Experimentally, HfO2 (monoclinic, P21/c) at ambient pressure has a smallest direct gap of 5.61 eV (powder, 300 K, diffuse reflectance). DFT-PBEsol gives monoclinic HfO2 (P21/c) (at 7.5 GPa) a calculated direct gap Eg,dir of 4.334 eV.
PBE0 gives HfPbLa2O6 (R-3, #148) (3 GPa) a calculated direct gap Eg,dir of 4.202 eV.
AM05 gives cesium peroxide (CsO) (Immm, #71) (1 GPa) a calculated direct gap Eg,dir of 2.127 eV.
DFT (LDA) gives a sheet of SnGeSe4 (-2.4% biaxial strain in its plane) (remark: doubtful: the gap is so narrow that the bands may be crossed or inverted) a calculated direct gap Eg,dir of 0.165 eV.
Experiment gives unstrained Ta2O5 (Amm2) a band gap of 4.0 eV (powder, diffuse reflectance). PBE0@PBE gives tantala (Ta2O5) (Pmm2, #25) (-2% biaxial strain parallel to (001)) a calculated direct gap Eg,dir of 5.170 eV.
DFT-PBE predicts that MgCdS2 (P3m1) (on the lattice of MgCdSe2) has a calculated direct gap Eg,dir of 1.504 eV.
PBE0@PBE gives K2NiF4-type barium orthostannate (-1.2% biaxial strain parallel to (001)) a calculated direct gap Eg,dir of 5.180 eV.
GW (G₀W₀@PBE) predicts that ordered Li3P0.5As0.5 (P-6m2, #187) (+4.5% biaxial strain parallel to (10-10)) has a calculated direct gap Eg,dir of 2.229 eV.
Measurements on InTe (I4/mcm) find a band gap of 0.22 eV (polycrystal, optical absorption). GW (G₀W₀@PBE) gives indium monotelluride (InTe) (P-6m2, #187) a calculated direct gap Eg,dir of 0.703 eV.
Measurements on SnO2 (P42/mnm) find a band gap of 3.5 eV (rutile). HSE06@PBE predicts that tetragonal rutile tin dioxide has a calculated direct gap Eg,dir of 3.001 eV.
In the lab, In0.5Ga0.5P (alloy, F-43m) shows a band gap of 1.9 eV (295 K). GW (G₀W₀@PBE) predicts that ordered In0.5Ga0.5P (P3m1, #156) has a calculated direct gap Eg,dir of 1.270 eV.
WC gives half-Heusler BiNiY (F-43m, #216) a calculated direct gap Eg,dir of 0.738 eV.
DFT-r2SCAN predicts that a sheet of Sb2Te3 (remark: doubtful) has a calculated direct gap Eg,dir of 1.066 eV.
PBE0@PBE gives BaAl2HfO6 (I-42m) a calculated direct gap Eg,dir of 5.810 eV.
HSE06@PBE gives ZrSi3O8 (R3m, #160) (2 GPa) a calculated direct gap Eg,dir of 6.122 eV.
PBE+D3(BJ) predicts that In2GaAlN4 (I-4) (+1.5% shear strain between [100] and [001]) has a calculated direct gap Eg,dir of 0.927 eV.